Computed values

HSE06 gives MnNbOF5·4H2O in P21 a computed electronic band gap of 3.41 eV.

r2SCAN predicts that FeCo2 in P4/mmm has a formation energy per atom of -0.14 eV per atom.

r2SCAN gives BaPd2Sn intermetallic in Pnma (spin-restricted) a formation energy per atom of -0.73 eV per atom.

r2SCAN gives MgBeSi2Sb4 in I-4 a magnetic moment of 0.00 μ_B/atom.

r²SCAN+DMFT at 300 K with a fixed double counting and no 4f levels on trivalent Ce, paramagnetic gives CeCrB4 (cerium chromium boride) in Pbam (double counting: fixed, bands: r2scan, kelvin: 300) a DMFT-calculated electronic gap of the paramagnet of 0.0 eV, a largest long-lived local moment along one axis in paramagnetic DMFT of 0.20 μ_B and a largest DMFT instantaneous on-site magnetic moment (z component) of 1.97 μ_B. In the lab, it shows a band gap of 0 eV (metallic, no gap).

r2SCAN gives 2H delafossite AgAlO2 a mass per unit volume of 6.29 g/cc, an E_compound − E_competing phases of -59 meV atom⁻¹ and a cohesion energy of 5.22 eV per atom.

HSE06 predicts that SrSbF5 in Pbcm has a computed electronic band gap of 6.17 eV.

r2SCAN predicts that a (10-10)-oriented surface of TmMn6InSn5 intermetallic in P-6m2 has a surface formation energy of 0.97 J/m².